First-principles data

crystal	symmetry	system	method	average volume per atom [Å³ per atom]	observed
Mo1 Nb1 S8 Ta1 Zr1	#6	superlattice with 2/2 periodicity	rev-vdW-DF2	19.7	-
CaBrCl	Cmmm	1 + 1 superlattice	DFT (LDA)	28.6	-
ordered CoSi0.5Ge0.5	#12	superlattice with 2/2 periodicity	DFT-r2SCAN	12.1	-
Co2 Ga2 Sc1	#139	-	PET-OMat-S (machine-learned potential)	15.3	-
Bi1 Ge1 S2 Sc1 Te2	#44	superlattice with 1/1 periodicity	PET-MAD-S 1.6 (machine-learned potential)	28.3	-
Ir3 Ru3 V2	#166	superlattice with 1/1 periodicity	DFT-HSE06	13.4	-
cubic CaNbO3	-	-	DFT-r2SCAN	12.8	-
silver indium ditelluride (AgInTe2)	#31	-	r2SCAN+rVV10	33.7	AgInTe2 (I-42d): volume 33.02 Å³/atom (diffraction)
Au1 Pd4	#71	-	DFT-PBEsol	15.0	-
wurtzite zinc(II) oxide	-	-	DFT-r2SCAN	11.8	volume 11.90 Å³/atom (293 K, diffraction)
Sb2 Sc3 Te1	#164	-	DFT-HSE06	25.2	-
LaRh2Si2O	I4/mmm	-	DFT-PBEsol	15.7	-